Simulation summary

According to r2SCAN+rVV10, In₂Se₄Sn [Pnma, no. 62] has a V/N of 25.2 Å³ per atom.

At the DFT (LDA) level, A15 Nb3Al [Pm-3n] shows a bulk modulus B of 182 GPa. When it is measured, the bulk modulus is 177 GPa (powder).

According to DFT (r2SCAN), PdPt₈ [I4/mmm, no. 139] has a crystal density of 20.15 g/cm^3, a decomposition energy ΔEd (compound minus competing phases) of 5 meV atom⁻¹, a cohesion energy of 5.49 eV atom⁻¹ and a N(EF) of 1.46 per eV per atom.

At the MPB, on r2SCAN level, weberite-type La₃O₇Ta [Cmcm, no. 63] (gap: own) shows a shortest anomalous-dispersion wavelength λ_min of a waveguide of 650 nm.

According to HSE06 with independent particles, at long wavelengths, double perovskite La₂MgO₆Sn has a HSE06 independent-particle birefringence in the long-wavelength limit of 0.026 and an independent-particle refractive index n(λ → ∞) from the HSE06 band structure of 1.95.

According to DFT (r2SCAN), Cu4O3 [I41/amd] has a computed smallest valence-to-conduction band separation at the same k-point of 0.71 eV. Experimentally, Cu4O3 (paramelaconite, I41/amd) has a smallest direct gap of 1.37 eV (film, 300 K, UV-Vis-NIR transmission and reflectance).

At the DFT (r2SCAN) level, C₃Ta₄ [C2/m, no. 12] shows a formation energy per atom of -0.69 eV atom⁻¹.

According to hybrid DFT (HSE06), HgS₂Sr [R3̄m, no. 166] has a net spin moment of 0.00 Bohr magnetons per atom.